DFT results

When Tl2HgSiTe4 (space group I-42m, #121) is calculated with r2SCAN+rVV10, the bulk modulus is 28 GPa.
When 2H-LiNbS2 (space group P63/mmc) is calculated with PBE, the bulk modulus is 82 GPa.
When WMnB (space group P-62m, #189) is calculated with PBE, the bulk modulus is 312 GPa.
When ThCoB4 (space group Cmmm) is calculated with r2SCAN, the bulk modulus is 203 GPa.
When NaAgS (space group Fddd) is calculated with PBE, the bulk modulus is 31 GPa.
We ran r2SCAN on Cs2Na(BF4)F2 (space group Pc) and found that its bulk modulus is 25 GPa.
When ScTaVB6 (space group P-6m2) (no spin) is calculated with r2SCAN, the bulk modulus is 265 GPa.
We ran r2SCAN on ThPa4P5 (space group I4/m) and found that its bulk modulus is 132 GPa.
We ran r2SCAN on LiLaIr2H6 (space group Fm-3m, #225) and found that its bulk modulus is 129 GPa.
We ran r2SCAN on NbVB4 (space group P6/mmm, #191) and found that its bulk modulus is 295 GPa.
When Li2PS3 (space group P-31m, #162) is calculated with r2SCAN, the bulk modulus is 40 GPa.
When ZnCr2O2Cl4 (space group C2/m, #12) is calculated with r2SCAN+rVV10, the bulk modulus is 32 GPa.
When WB (I41/amd) is measured, the bulk modulus is 381 GPa (powder, radial X-ray diffraction in a diamond anvil cell to 36 GPa). We ran r2SCAN on beta-WB and found that its bulk modulus is 361 GPa.
We ran r2SCAN+rVV10 on HgZnPo2 (space group P3221) (no spin) and found that its bulk modulus is 34 GPa.
When LuHf2B6 (space group P6/mmm, #191) is calculated with r2SCAN, the bulk modulus is 230 GPa.
When ThPaO2Cl5 (space group Cmcm, #63) (spin-restricted) is calculated with r2SCAN, the bulk modulus is 44 GPa.
In experiments on VN (Fm-3m), the bulk modulus is 268 GPa (single crystal, film, Voigt-Reuss-Hill average of measured single-crystal elastic constants). When VN (space group P63/mmc) is calculated with r2SCAN, the bulk modulus is 353 GPa.
When Tc2MnB3 (space group Pnma, #62) is calculated with r2SCAN, the bulk modulus is 288 GPa.
When PdPtS2 (space group Pmmm, #47) is calculated with r2SCAN, the bulk modulus is 125 GPa.
When GdNbB4 (space group P6/mmm) is calculated with r2SCAN, the bulk modulus is 220 GPa.
When Ca3Si2P4 (space group P2_1/c, #14) is calculated with r2SCAN, the bulk modulus is 62 GPa.
When ZrNi2Si2 (space group I4/mmm, #139) is calculated with PBE, the bulk modulus is 171 GPa.
Experimentally, Nd (P63/mmc) has a bulk modulus of 32.7 GPa. We ran PBE on fcc Nd (space group Fm-3m) (no spin) and found that its bulk modulus is 35 GPa.
When Tl2AgCuTe2 (space group Pmn2_1, #31) is calculated with r2SCAN+rVV10, the bulk modulus is 46 GPa.
When NaY2C (space group P-3m1, #164) is calculated with r2SCAN, the bulk modulus is 32 GPa.
When NbCoSi (space group Pnma, #62) is calculated with r2SCAN, the bulk modulus is 235 GPa.
We ran r2SCAN+rVV10 on KRh2Te2 (space group I4/mmm, #139) (spin-restricted) and found that its bulk modulus is 49 GPa.
When YPd2Ga (space group Pnma) is calculated with PBE, the bulk modulus is 109 GPa.
When GdTaB4 (space group P6/mmm, #191) is calculated with r2SCAN, the bulk modulus is 228 GPa.
We ran r2SCAN on Ti5Ge3 (space group P63/mcm) and found that its bulk modulus is 139 GPa.
We ran PBE on Sc3Ni4Si4 (space group Immm, #71) and found that its bulk modulus is 141 GPa.
We ran r2SCAN+rVV10 on Tl2CdTe4 (space group I-4) and found that its bulk modulus is 27 GPa.